DFT results

Compound, Space group, Case, Method, Remark, Result, expt.
ordered ZnSe0.75Te0.25, "P3m1, #156", -, Stillinger-Weber (force field), -, Hill-averaged shear modulus GH 31.91 GPa; E_Hill 83.96 GPa; elastic tensor component C11 139.9 GPa; elastic tensor component C12 64.27 GPa; elastic tensor component C13 45.63 GPa; elastic tensor component C33 104.3 GPa, -
tin copper hafnium oxide (SnCu3Hf4O12), "Im-3, #204", -, MACE-MPA-0 (machine-learned potential), -, Hill-averaged shear modulus GH 87.45 GPa; E_Hill 228.1 GPa; elastic tensor component C11 349.7 GPa; elastic tensor component C12 116.3 GPa; elastic tensor component C44 72.00 GPa; Hill-averaged Poisson ratio 0.304, -
zinc blende GaN, -, -, PET-OMAD-S (machine-learned potential), -, Hill-averaged shear modulus GH 100.1 GPa; E_Hill 253.3 GPa; energy relative to wurtzite 4.75 meV/atom; Hill-averaged Poisson ratio 0.265; empirically estimated Vickers hardness 15.12 GPa; vL (polycrystal) 7.159 km s⁻¹, "Knoop hardness 1830 kgf/mm² (zincblende); GaN (F-43m): Young's modulus 293 GPa (film, Berkovich nanoindentation); GaN (P63mc): Poisson's ratio 0.18 (single crystal, 298 K), longitudinal speed of sound 7.799 km/s (single crystal, average of measured single-crystal elastic constants); GaN (hexagonal, P63mc): shear modulus 121 GPa (Voigt average of measured single-crystal stiffnesses)"
B1 InN, -, -, PBE, -, "Hill-averaged shear modulus GH 95.22 GPa; E_Hill 238.2 GPa; energy relative to wurtzite 214.2 meV/atom; Hill-averaged Poisson ratio 0.251; vL (polycrystal) 5.909 km s⁻¹; speed of sound (shear waves, polycrystal) 3.408 km s⁻¹", -
MoPAs, Cmc21, -, PET-OMAD-S (machine-learned potential), -, "Hill-averaged shear modulus GH 96.28 GPa; E_Hill 241.8 GPa; Hill-averaged Poisson ratio 0.256; vL (polycrystal) 6.370 km s⁻¹; speed of sound (shear waves, polycrystal) 3.650 km s⁻¹; elastic-constant Debye temperature TD 484.6 K", -
FePtNi2 intermetallic, "P4mm, #99", -, EAM (force field), -, Hill-averaged shear modulus GH 50.36 GPa; E_Hill 137.8 GPa; elastic tensor component C11 262.1 GPa; elastic tensor component C12 119.6 GPa; elastic tensor component C13 164.5 GPa; elastic tensor component C33 172.1 GPa, -
Li2MgGa intermetallic, "P6_3/mmc, #194", -, PET-MAD-S 1.6 (machine-learned potential), -, Hill-averaged shear modulus GH 13.96 GPa; E_Hill 36.52 GPa; elastic tensor component C11 73.71 GPa; elastic tensor component C12 36.63 GPa; elastic tensor component C13 3.17 GPa; elastic tensor component C33 61.61 GPa, -
β-Si3N4, P63/m, started as P63, MACE-MPA-0 (machine-learned potential), -, Hill-averaged shear modulus GH 127.0 GPa; E_Hill 323.8 GPa; elastic tensor component C11 413.9 GPa; elastic tensor component C12 173.7 GPa; elastic tensor component C13 118.8 GPa; elastic tensor component C33 501.9 GPa, "shear modulus 120 GPa (β, ceramic, sintered with 2 wt% Al2O3 and 6 wt% Y2O3, over 99.5% dense), Young's modulus 304 GPa (β, ceramic, sintered), C11 433 GPa (single crystal, Brillouin scattering), C12 195 GPa (single crystal, Brillouin scattering), C13 120 GPa (β), C33 574 GPa (single crystal, Brillouin scattering)"
wurtzite InP, P63mc, -, GFN1-xTB (tight binding), -, Hill-averaged shear modulus GH 25.75 GPa; E_Hill 68.56 GPa; energy relative to the R-3m phase -51.25 meV/atom, "InP (F-43m): shear modulus 34 GPa, Young's modulus 89 GPa"
PdFe intermetallic, "Pm-3m, #221", -, EAM (force field), not the ground state, Hill-averaged shear modulus GH 42.67 GPa; E_Hill 118.2 GPa; elastic tensor component C11 186.7 GPa; elastic tensor component C12 162.0 GPa; elastic tensor component C44 91.29 GPa; Hill-averaged Poisson ratio 0.384, -
C2 Ge1 Pb1, "P3m1, #156", -, PET-MAD-S 1.6 (machine-learned potential), -, Hill-averaged shear modulus GH 86.78 GPa; E_Hill 213.3 GPa; elastic tensor component C11 251.6 GPa; elastic tensor component C12 77.63 GPa; elastic tensor component C13 54.47 GPa; elastic tensor component C33 306.6 GPa, -
galena (PbS), -, -, SevenNet-0 (machine-learned potential), -, Hill-averaged shear modulus GH 22.78 GPa; E_Hill 59.26 GPa; elastic tensor component C11 110.3 GPa; elastic tensor component C12 19.13 GPa; elastic tensor component C44 13.76 GPa; Hill-averaged Poisson ratio 0.300, "shear modulus 31.9 GPa (galena, 298 K, Voigt-Reuss-Hill average), Young's modulus 70.2 GPa (rock salt, ultrasonic sound velocity), C11 127 GPa (rock salt, 300 K), C12 29.8 GPa (cubic), C44 24.8 GPa (cubic), Poisson's ratio 0.27 (polycrystal)"
TaNb2TiCo8 intermetallic, "P3m1, #156", -, SevenNet-0 (machine-learned potential), -, Hill-averaged shear modulus GH 48.13 GPa; E_Hill 134.2 GPa; elastic tensor component C11 295.1 GPa; elastic tensor component C12 179.9 GPa; elastic tensor component C13 166.5 GPa; elastic tensor component C33 294.9 GPa, -
niobium zirconium tantalum silicide (NbZrTa2Si8), "Amm2, #38", -, MACE-MPA-0 (machine-learned potential), -, "Hill-averaged shear modulus GH 98.51 GPa; E_Hill 248.2 GPa; Hill-averaged Poisson ratio 0.260; vL (polycrystal) 6.581 km s⁻¹; speed of sound (shear waves, polycrystal) 3.748 km s⁻¹; elastic-constant Debye temperature TD 500.6 K", -
MgNiZn, Imma, -, SevenNet-l3i5 (machine-learned potential), -, Hill-averaged shear modulus GH 42.37 GPa; E_Hill 111.8 GPa, -
B1 KF, -, -, PBE, -, Hill-averaged shear modulus GH 17.08 GPa; E_Hill 42.88 GPa; elastic tensor component C11 59.82 GPa; elastic tensor component C12 13.96 GPa; elastic tensor component C44 14.00 GPa, "shear modulus 16.88 GPa (rock salt, 298 K, Hill average of single-crystal constants, ultrasonic pulse), Young's modulus 41 GPa, C11 64.9 GPa (single crystal, 300 K), C12 14.27 GPa (B1, single crystal, 298 K, adiabatic), C44 12.5 GPa (single crystal, 300 K)"
FeRu intermetallic, "R-3m, #166", -, PET-OMat-S (machine-learned potential), not the ground state, "Hill-averaged shear modulus GH 97.15 GPa; E_Hill 232.7 GPa; energy relative to the P4/nmm phase 64.56 meV/atom; Hill-averaged Poisson ratio 0.197; vL (polycrystal) 5.048 km s⁻¹; speed of sound (shear waves, polycrystal) 3.100 km s⁻¹", -
layered perovskite K2MgF4, -, -, PET-MAD-S 1.6 (machine-learned potential), -, Hill-averaged shear modulus GH 30.73 GPa; E_Hill 77.54 GPa; elastic tensor component C11 110.3 GPa; elastic tensor component C12 27.04 GPa; elastic tensor component C13 28.55 GPa; elastic tensor component C33 99.25 GPa, -
scandium gallium oxide (ScGaO3), "R32, #155", -, MACE-MPA-0 (machine-learned potential), -, Hill-averaged shear modulus GH 76.42 GPa; E_Hill 200.4 GPa; elastic tensor component C11 304.9 GPa; elastic tensor component C12 140.8 GPa; elastic tensor component C13 112.0 GPa; elastic tensor component C33 264.7 GPa, -
ordered Cd0.2Hg0.8S, "R3m, #160", -, Stillinger-Weber (force field), -, Hill-averaged shear modulus GH 27.20 GPa; E_Hill 71.88 GPa; elastic tensor component C11 105.4 GPa; elastic tensor component C12 49.71 GPa; elastic tensor component C13 45.51 GPa; elastic tensor component C33 110.7 GPa, -
rutile SnO2, P42/mnm, -, r2SCAN, -, Hill-averaged shear modulus GH 98.13 GPa; E_Hill 254.3 GPa; elastic tensor component C11 254.0 GPa; elastic tensor component C12 174.9 GPa; elastic tensor component C13 152.0 GPa, "shear modulus 98 GPa (polycrystal, ultrasonic), Young's modulus 263 GPa (298 K), C11 261.7 GPa (single crystal), C12 177.2 GPa (cassiterite (rutile structure), 298 K), C13 155.5 GPa (cassiterite (rutile structure), 298 K)"
A-type Lu2O3, P-3m1, -, PBEsol, doubtful, Hill-averaged shear modulus GH 48.17 GPa; E_Hill 131.6 GPa; elastic tensor component C11 273.1 GPa, "Lu2O3 (Ia-3): Young's modulus 200 GPa (ceramic); Lu2O3 (Mn2O3 type, Ia-3): shear modulus 69.31 GPa (polycrystal, 293 K, 96% dense, resonance)"
CoNi2Al intermetallic, "R3m, #160", -, EAM (force field), doubtful: it relaxed to a cell whose proportions differ from the given one's by over 8%, Hill-averaged shear modulus GH 45.40 GPa; E_Hill 120.6 GPa; elastic tensor component C11 198.2 GPa; elastic tensor component C12 88.45 GPa; elastic tensor component C13 68.91 GPa; elastic tensor component C33 205.8 GPa, -
RbNbO3, P4mm, -, PBEsol, -, Hill-averaged shear modulus GH 30.82 GPa; E_Hill 78.80 GPa; elastic tensor component C11 165.9 GPa; elastic tensor component C12 107.6 GPa; elastic tensor component C13 48.13 GPa, -
scandium yttrium nitride (Sc6YN7), "Immm, #71", -, SevenNet-0+D3(BJ) (machine-learned potential), -, Hill-averaged shear modulus GH 105.6 GPa; E_Hill 268.8 GPa, -
Al1 As2 Ga2 N1, "I-4m2, #119", -, PET-OMAD-S (machine-learned potential), -, Hill-averaged shear modulus GH 41.74 GPa; E_Hill 108.2 GPa; elastic tensor component C11 151.7 GPa; elastic tensor component C12 44.68 GPa; elastic tensor component C13 71.15 GPa; elastic tensor component C33 119.5 GPa, -
ordered Mg0.4Zn0.6O, "Cm, #8", -, rigid-ion Morse (force field), -, Hill-averaged shear modulus GH 34.61 GPa; E_Hill 95.87 GPa, -
HfV4N5, Immm, -, GFN1-xTB (tight binding), -, "Hill-averaged shear modulus GH 67.19 GPa; E_Hill 179.5 GPa; Hill-averaged Poisson ratio 0.336; vL (polycrystal) 5.540 km s⁻¹; speed of sound (shear waves, polycrystal) 2.755 km s⁻¹; elastic-constant Debye temperature TD 451.3 K", -
Zn2SSe, P-4m2, -, Stillinger-Weber (force field), -, Hill-averaged shear modulus GH 35.23 GPa; E_Hill 92.76 GPa; energy relative to the P3m1 phase -1.91 meV/atom, -
zirconium tantalum silicide (ZrTaSi2), "Pmmm, #47", -, PET-OMAD-S (machine-learned potential), -, "Hill-averaged shear modulus GH 54.05 GPa; E_Hill 145.2 GPa; Hill-averaged Poisson ratio 0.343; vL (polycrystal) 5.228 km s⁻¹; speed of sound (shear waves, polycrystal) 2.553 km s⁻¹; elastic-constant Debye temperature TD 335.8 K", -
NaNbO3, R3c, -, MACE-MPA-0 (machine-learned potential), -, "Hill-averaged shear modulus GH 40.14 GPa; E_Hill 105.8 GPa; energy relative to the R-3 phase 7.54 meV/atom; Hill-averaged Poisson ratio 0.319; vL (polycrystal) 5.907 km s⁻¹; speed of sound (shear waves, polycrystal) 3.049 km s⁻¹", -
MgHgZn3S5, R3m, -, PET-MAD-S 1.6 (machine-learned potential), -, Hill-averaged shear modulus GH 24.78 GPa; E_Hill 66.09 GPa; elastic tensor component C11 98.61 GPa; elastic tensor component C12 50.77 GPa; elastic tensor component C13 43.47 GPa; elastic tensor component C33 124.3 GPa, -